DFT results

Calculations on tetragonal CsSb4F13 (I-4) with PBE+D3(BJ) yield a volume of 17.2 Å³/atom. Experiment gives CsSb4F13 (I4/m) a volume of 17.51 Å³/atom (diffraction).
With WC, we obtain for Ni4MnGe3 (I4/mmm) (on the lattice of Ni4MnCu3) a density of states within about 0.2 eV of the Fermi level of 0.858 states/eV per atom, a spin polarisation near the Fermi level of -26.23 % and a largest spin moment on one atom of 2.546 μB.
Calculations on WFe (Cmmm) (-3.6% biaxial strain in the (001) plane) with WC yield a density of states within about 0.4 eV of the Fermi level of 0.781 states/eV per atom and a largest spin moment on one atom of 1.901 μB.
Calculations on cubic W6Fe6C (Fd-3m) with DFT-PBE yield a net magnetic moment of 0.17 μB/atom.
With DFT-PBE, we obtain for CsCl-type MgPd (Pm-3m) a density of states within about 0.2 eV of the Fermi level of 0.458 states/eV per atom.
With DFT-PBEsol, we obtain for Bi2RuAlO6 (C2/m) a net magnetic moment of 0.07 μB/atom.
With DFT-PBE, we obtain for trigonal MgCd2Sn3O6 (P3m1) a calculated band gap of 0.00 eV.
Calculations on WZ InP with r2SCAN+D3(BJ) yield a hole mass (harmonic mean over directions) of 0.182 m_e. When InP (P63mc) is measured, the hole mass is 0.81 m_e (nanostructure, along c, magneto-photoluminescence up to 29 T).
With DFT-PBEsol, we obtain for rhombohedral Be3ZnS3Se (R3m) a volume of 16.1 Å³/atom.
With MACE-MPA-0 (machine-learned potential), we obtain for tetragonal ScTaO4 (P-4m2) a volume of 10.8 Å³/atom.
Calculations on monoclinic Co3NiSi8 (C2/m) with RPBE (remark: doubtful: it includes the strain energy of another functional's geometry) yield a formation energy of -0.35 eV/atom.
With Tersoff (force field), we obtain for trigonal Si7C (P3m1) (under uniaxial strain of +0.8% in the [11-20] direction) a volume of 17.5 Å³/atom.
Calculations on orthorhombic GaAl3 (Cmmm) with PET-OMat-S (machine-learned potential) yield a lowest optical phonon at the zone centre (negative if imaginary) of 75.81 cm⁻¹.
With GLLB-SC, we obtain for GeSi3O8 (P3) (at 1.5 GPa) a hole mass (harmonic mean over directions) of 2.534 m_e.
With r2SCAN+rVV10, we obtain for trigonal In3GaSe2S2 (P3m1) (ε_biax = -2% in the (0001) plane) an energy relative to the unstrained cell of 7.305 meV/atom and a mean in-plane stress, positive in tension of -2.200 GPa.
With DFT (LDA), we obtain for orthorhombic GeSiO4 (Cmmm) a formation energy of -2.53 eV/atom.
Calculations on fluorite TiO2 with LAK yield a shear modulus (Hill average) of 115.6 GPa, a Young's modulus (Hill average) of 306.1 GPa, an elastic constant C11 of 685.2 GPa, an elastic constant C12 of 91.03 GPa and an elastic constant C44 of 53.88 GPa. In the lab, TiO2 (P42/mnm) shows a shear modulus of 111.5 GPa (polycrystal, 298 K, density 4250 kg/m3, read from graph) and a Young's modulus of 285.1 GPa (Hill average of measured elastic constants).
With DFT-PBEsol, we obtain for monoclinic Pd3Zn3SnGe (Pm) (ε_biax = +3.6% in the (001) plane) a longest distance from Ge to its first shell of neighbours of 2.933 Å and a strain normal to the (001) plane of -4.354 %.
Calculations on trigonal LaLuO3 (P3m1) with DFT (LDA) yield a calculated smallest direct gap of 4.246 eV. Measurements on LaLuO3 (perovskite, Pnma) find an optical gap of 5.6 eV.
Calculations on tetragonal Sn4SeTe3 (P4/mmm) (ε_biax = -4.5% in the (001) plane, all other strains zero) with DFT-PBEsol yield a lowest optical phonon at the zone centre (negative if imaginary) of 20.86 cm⁻¹.
Calculations on rhombohedral InGa2AlP4 (R3m) with DFT (LDA) yield a calculated smallest direct gap of 0.764 eV.
Calculations on orthorhombic TiZr2O6 (Immm) (2.5 GPa) with DFT (LDA) yield a calculated smallest direct gap of 1.839 eV.
With optB88-vdW, we obtain for cubic TaP (Fm-3m) a density of states within about 0.2 eV of the Fermi level of 0.700 states/eV per atom and a mean Fermi velocity of 7.288 10⁵ m/s.
Calculations on Gd2Fe12Co3Al2 (R-3m) with PBE+U yield a largest spin moment on one atom of 7.070 μB.
Calculations on hexagonal BP (P-6m2) with DFT (LDA) yield a volume of 10.0 Å³/atom. Measurements on BP (F-43m) find a volume of 11.68 Å³/atom (diffraction).
With DFT-r2SCAN, we obtain for rhombohedral Zr3PtS8 (R-3m) a calculated band gap of 0.67 eV.
Calculations on cubic Sm3Ni4Ge4 (I-43m) with DFT-PBE yield a formation energy of -0.63 eV/atom.
With DFT (LDA), we obtain for cubic SrTiO3 (remark: doubtful: it includes the strain energy of another functional's geometry) a formation energy of -3.53 eV/atom. In the lab, SrTiO3 (Pm-3m) shows a formation enthalpy of -1680.7 kJ/mol, or -3.4839 eV/atom (298 K).
With DFT-PBE, we obtain for tetragonal AgAuO (P4/mmm) a lowest optical phonon at the zone centre (negative if imaginary) of -29.67 cm⁻¹.
With DFT-PBEsol, we obtain for monoclinic NaCr2S4 (P2/m) a formation energy of -0.81 eV/atom.
Calculations on orthorhombic Si3Ge5 (Pmm2) (ε_biax = -0.75% in the (100) plane) with DFT-HSE06 yield a calculated band gap of 0.97 eV.
With DFT-PBEsol, we obtain for tetragonal MnCoNiAl (P4mm) ([110], [001] shear strain component = +2.25%) a calculated band gap of 0.00 eV.